Within revTPSS, TlHgCl3 (Pnma) is found to have a lattice parameter a of 9.336 Å, a b of 4.451 Å and a c-axis lattice parameter of 14.185 Å. Measurements on TlHgCl3 (Pnma) find a = 9.16, b = 4.355, c = 14.04 Å (powder X-ray diffraction, on the paper's own axes). Within r2SCAN+D3, CuMnO2 (C2/m) is found to have a lattice parameter a of 5.546 Å, a b of 2.863 Å, a c-axis lattice parameter of 5.864 Å and a unit cell parameter beta of 103.72 deg. In the lab, it shows a = 5.592, b = 2.883, c = 5.892 Å (on the paper's own axes).